First-principles data

KBe2BO3F2 (space group R32) / PBEsol / a: 4.432 angstrom / lattice constant c: 18.80 angstrom / ρ: 2.397 g cm⁻³ / ⟨dNN⟩: 1.598 angstrom [measured: a = 4.429 Å (R32 layered structure, 300 K, synchrotron powder XRD), density = 2.41 g/cm³ (single crystal)]
Nb4Se3S (space group P-6m2), under 5 GPa pressure / r2SCAN / a: 6.747 angstrom / lattice constant c: 3.431 angstrom / ρ: 7.865 g cm⁻³ / ⟨dNN⟩: 2.533 angstrom / distance from selenium to the closest atom in its first coordination shell: 2.616 angstrom / maximum first-shell Se–neighbour separation r_max: 2.667 angstrom